First-principles data

crystal	symmetry	system	theory	remark	result	experimental value
Mg3Cd2ZnSe6	P-4m2	-	DFT (PBEsol)	-	formation energy -0.90 eV/atom	-
wurtzite ZnTe	P63mc	-	r2SCAN meta-GGA	-	volume 28.6 Å³/atom	volume 27.59 Å³/atom (diffraction)
orthorhombic LaO<sub>4</sub>Ta	-	uniaxial [010] strain of +2%	SevenNet-0 (machine-learned potential)	-	volume 14.3 Å³/atom	unstrained LaO4Ta (Cmc21): volume 13.63 Å³/atom (diffraction)
Ru3ZrSi2	P-3m1	-	PET-OMAD-S (machine-learned potential)	-	shear modulus (Hill average) 106.3 GPa; Young's modulus (Hill average) 277.5 GPa; highest zone-centre vibration of the computed cell 289.4 cm⁻¹; energy of mixing from RuSi and RuZr in the Pm-3m structure -53.54 meV/atom; Poisson's ratio (Hill average) 0.306; longitudinal speed of sound in a polycrystal 6.471 km/s	-
Al<sub>2</sub>CFHf<sub>4</sub>	P-3m1, trigonal	-	r2SCAN meta-GGA	doubtful: two programs disagree under PBEsol	mean distance from the F site to its 6 nearest neighbours 2.507 Å	-
CuSnZr<sub>2</sub>	P4/mmm, tetragonal	-	DFT (PBEsol)	-	elastic Debye temperature 281.1 K	-
AlGeTa<sub>4</sub>	I422, tetragonal	-	PET-MAD-S 1.6 (machine-learned potential)	-	lowest optical phonon at the zone centre (negative if imaginary) 93.98 cm⁻¹	-
Pt<sub>2</sub>Si	I4/mmm, tetragonal	under biaxial strain of +2.4% in the (100) plane, other dimensions fixed	HSE06 hybrid DFT	-	lowest optical phonon at the zone centre (negative if imaginary) 121.0 cm⁻¹	-
AuB	P-3m1	on the lattice of PtB	LAK	-	density of states within about 0.2 eV of the Fermi level 0.428 states/eV per atom; mean Fermi velocity 6.806 10⁵ m/s	-
α-O	C2/m	at 4.5 GPa	PBEsol+D3(BJ)	without LO-TO splitting	highest zone-center phonon frequency 1612 cm-1	-
CdCl<sub>6</sub>K<sub>2</sub>Sn	R-3, rhombohedral	-	HISS+SOC	-	elastic Debye temperature 190.8 K	-
Be<sub>2</sub>SSe	I-42d, tetragonal	at p = 16 GPa	r2SCAN meta-GGA	-	lattice constant a 4.787 Å; lattice constant c 9.570 Å; density 3.909 g/cm³; mean distance to the nearest neighbour 2.048 Å; shortest distance from Be to its first shell of neighbours 2.022 Å; longest distance from Be to its first shell of neighbours 2.125 Å	-